Calculated properties

MnCoIrSi (space group F-43m, cubic) by r²SCAN → volume 12 Å³ per atom
Ca2La2Sb2N (space group I4/mmm, tetragonal) by r2SCAN+rVV10 → unscreened plasma energy of free electrons 2.67 eV, least unscreened plasma energy over polarisations 1.66 eV, lowest plasmon 10.90 eV, sunlight absorbed by an opaque piece 67 %, daylight through a 10 nm film 45 %, width of hyperbolic range 0.14 eV
hexagonal cesium copper trichloride (space group P6122, hexagonal) by r2SCAN+rVV10 → bulk modulus 19 GPa [experimental value: bulk modulus = 17 GPa (distorted hexagonal perovskite, 300 K, synchrotron powder XRD in diamond anvil cell)]
YRhPO (space group P4/nmm, tetragonal) by r²SCAN → energy of formation -2.2 eV per atom
Sc2Mn4Ga3C3 (space group C2/c, monoclinic) by r²SCAN → electrons per atom (filled shells, Sc 3d) 1.9, band centre from the Fermi level (filled shells, Sc 3d) -2.79 eV, electrons per atom (filled shells, Mn 3d) 5.7, band centre from the Fermi level (filled shells, Mn 3d) -2.90 eV, electrons per atom (filled shells, Ga 4s) 1.1, band centre from the Fermi level (filled shells, Ga 4s) -7.32 eV
Tl3HoAs2O6 (space group P-3m1) by r²SCAN (remark: 4f levels left out) → calculated band gap 2.9 eV
Np2Pu3NbN6 (space group C2/m, monoclinic) by r²SCAN → calculated band gap 0.0 eV
PuCl6 (space group R-3, rhombohedral) by r2SCAN+rVV10 → site moments (Pu) 2.73 μB, site moments (Cl) -0.14 μB
CsBe2MnCl8 (space group P-1, triclinic) by r2SCAN+U+rVV10 → net moment 0.3 μB per atom
PbCr3(BO3)4 (space group R32, rhombohedral) by r2SCAN+U → nearest neighbours (B–O) 1.37 Å, nearest neighbours (Cr–O) 1.93 Å, nearest neighbours (Pb–O) 2.43 Å
Sc4Ni3Au (space group R-3m) by r²SCAN → nearest neighbours (Sc–Ni) 2.65 Å, nearest neighbours (Sc–Au) 2.82 Å
CsNiPaTe3 (space group P21/m) by r2SCAN+rVV10 → energy of formation -0.9 eV per atom
NaAg3VSe4 (space group P-43m, cubic) by r2SCAN+rVV10 → volume 26 Å³ per atom
Sc3OsAl3Si2 (space group P-62m, hexagonal) by r²SCAN → plasma frequency 2.07 eV, rms Fermi velocity 3.62 ×10⁵ m/s, resistivity times mean free path 42.3 ×10⁻¹⁶ Ω m², lowest plasma frequency 1.86 eV, highest plasma frequency 2.43 eV, resistivity times mean free path along best axis 30.7 ×10⁻¹⁶ Ω m²
Na2HgGeS4 (space group I-4, tetragonal) by r2SCAN+rVV10 → energy above hull 31 meV/atom, cohesive energy 3.20 eV/atom, density 3.80 g/cm³, formation energy with spin-orbit coupling -0.782 eV/atom
NbW3 (space group Fm-3m) by r²SCAN → mean Bader charge (Nb) 0.80 e, mean Bader charge (W) -0.27 e